compound, symmetry, case, theory, remark, result, experimental value
orthorhombic IrUGe₂, "Immm, No. 71", -, MS1, -, average DOS within approximately ±0.4 eV of the Fermi level 0.889 states/eV per atom; spin polarization near the Fermi level 57.20 %; maximum site-projected spin moment 2.259 Bohr magnetons, -
trigonal Hf₂VSe₆, "P3̄1m, No. 162", -, PBEsol+DMFT, -, largest paramagnetic-state d-shell local moment at long times 1.351 Bohr magnetons; max. instantaneous d moment 2.096 Bohr magnetons; mass enhancement m*/m 2.185, -
orthorhombic GaHfB₄, "Immm, No. 71", -, MACE-MPA-0 (machine-learned potential), -, modulus of rigidity (Hill average) 114.8 GPa; VRH-averaged elastic modulus E 286.7 GPa; Hill-averaged Poisson ratio 0.249; aggregate compressional wave velocity V_P 6.457 km/s; isotropic aggregate V_S 3.733 km/s; Debye characteristic temperature from elastic data 576.6 K, -
trigonal AgRbSiF₆, "P312, No. 149", -, GGA-PBEsol, -, electron effective mass 0.67 m_e, -
cubic MoWNbTa, "F4̄3m, No. 216", +0.75% uniaxial strain along [001], SevenNet-l3i5 (machine-learned potential), -, total energy per atom referenced to zero strain 0.417 meV per atom; axial stress under uniaxial loading (tensile positive) 1.042 GPa, -
trigonal Ga₂Rh₂YMg, "P3̄m1, No. 164", -, HSE, -, K_0 107 GPa, -
cubic Sc₄Te₃Se, "Fm3̄m, No. 225", -, r²SCAN, -, average DOS within approximately ±0.4 eV of the Fermi level 0.732 states/eV per atom, -
tetragonal AlAgIrNb, "P4₂/mmc, No. 131", on the lattice of NbIrCuAl, GGA-PBEsol, -, average DOS within approximately ±0.2 eV of the Fermi level 0.530 states/eV per atom, -
Na2PtF6, P-3m1, -, rev-vdW-DF2, -, atomic volume 13 Å³/atom, -
monoclinic Pb₃S₂Te, "C2/m, No. 12", Immm order, optPBE-vdW, -, ΔE vs. C2/c order 3.779 meV per atom, -
Al4B3As7, Imm2, -, GGA-PBEsol, -, hole eff. mass (directional harmonic avg.) 0.210 m_e; modulus of rigidity (Hill average) 57.57 GPa; VRH-averaged elastic modulus E 142.7 GPa; Hill-averaged Poisson ratio 0.240; empirically predicted hardness H_V 8.693 GPa, -
hexagonal GaFe₂La, "P6₃/mmc, No. 194", -, HSE, without LO-TO splitting, top zone-centre optical mode 244 cm^-1, -
tetragonal Ni₂W, "I4/mmm, No. 139", -, GGA-PBEsol, doubtful: the cell is unstable against strain in DFT, elastic modulus C11 291.4 GPa; elastic modulus C12 308.5 GPa; elastic modulus C13 212.3 GPa; elastic modulus C33 479.4 GPa; elastic modulus C44 118.2 GPa, -
SrCrSi4O10, P4/ncc, -, HISS, -, modulus of rigidity (Hill average) 39.10 GPa; VRH-averaged elastic modulus E 103.7 GPa; elastic modulus C11 211.3 GPa; elastic modulus C12 92.18 GPa; elastic modulus C13 60.21 GPa; elastic modulus C33 107.9 GPa, -
tetragonal In₂CuCo₂, "I4/mmm, No. 139", -2.4% uniaxial strain along [100], PBEsol+DMFT, -, largest paramagnetic-state d-shell local moment at long times 0.969 Bohr magnetons; max. instantaneous d moment 1.607 Bohr magnetons; mass enhancement m*/m 2.979, -
hexagonal Al₃Hf₄, "P6/mmm, No. 191", +4.5% biaxial strain in the (0001) plane, r²SCAN, -, lattice strain perpendicular to the (0001) planes -2.228 %, -
Li8Zn, I4/mmm, -, PET-OMat-S (machine-learned potential), -, formation energy per atom -0.1 eV atom⁻¹, -
monoclinic Al₄N₃P, "Cm, No. 8", -, MS-B86bl, -, atomic volume 13 Å³/atom, -
monoclinic Sn₃SiS₄Se₄, "P2/m, No. 10", -0.75% biaxial strain in the (100) plane, r²SCAN+D3(BJ), -, atomic volume 23 Å³/atom, -
L12 Co₃Ta, -, +2.25% shear strain between [001] and [110], r²SCAN, -, mean nearest-neighbour (NN) spacing 2.527 Å; minimum first-shell coordination distance d_min of Ta 2.527 Å; first-shell Ta bond distance (max.) 2.568 Å, -
monoclinic GaNa₄Br₅, "C2/m, No. 12", on the lattice of Na4GaI5, HSE, -, theoretical bandgap energy 4.4 eV, -
Sn7C7Si2, P3m1, -, r²SCAN, -, average DOS within approximately ±0.4 eV of the Fermi level 0.216 states/eV per atom, -
C2N2O6Se2, C2/c, -, HSE06+D3, -, theoretical direct band gap 5.113 eV, -
Ir2NiSn, P4/mmm, -, r²SCAN, -, Debye characteristic temperature from elastic data 353.5 K, -
trigonal Zr₅Se₆Te₄, "P3̄m1, No. 164", -0.5% biaxial strain in the (0001) plane, r²SCAN+rVV10, -, a 3.839 Å; unit cell dimension c 32.32 Å; density 5.798 g/cm3; mean nearest-neighbour (NN) spacing 2.758 Å; minimum first-shell coordination distance d_min of Se 2.674 Å; first-shell Se bond distance (max.) 2.705 Å, -
tetragonal GaCoMn₂, "P4/mmm, No. 123", -, GGA-PBEsol, -, net spin moment 1.9 μB/atom, "GaCoMn2 (F-43m): net moment = 0.512 μB/atom (at 2 K, by magnetometry, on a single crystal)"
trigonal Ga₄Al₂As₃Bi₃, "P3m1, No. 156", +5.4% shear strain between [11-20] and [0001], PBEsol+D3(BJ), -, theoretical bandgap energy 0.0 eV, -
tetragonal Sr₂Ca₂AsBiO, "I4mm, No. 107", +3% biaxial strain in the (110) plane, r²SCAN, doubtful, hole eff. mass (directional harmonic avg.) 0.316 m_e, -
trigonal Al₂Ca₂Te₅, "P3̄m1, No. 164", -, optB88-vdW, -, theoretical direct band gap 0.382 eV, -
tetragonal VSc₂AsO₈, "I4̄, No. 82", +2% uniaxial strain along [001], GGA-PBEsol, doubtful, hole eff. mass (directional harmonic avg.) 2.408 m_e, -
cubic SnIrCoMg, "F4̄3m, No. 216", -, PBEsol+DMFT, -, largest paramagnetic-state d-shell local moment at long times 0.450 Bohr magnetons; max. instantaneous d moment 1.397 Bohr magnetons; mass enhancement m*/m 1.781, -
cubic Pt₇Y, "Fm3̄m, No. 225", -, GGA-PBEsol, doubtful, average DOS within approximately ±0.2 eV of the Fermi level 0.996 states/eV per atom, -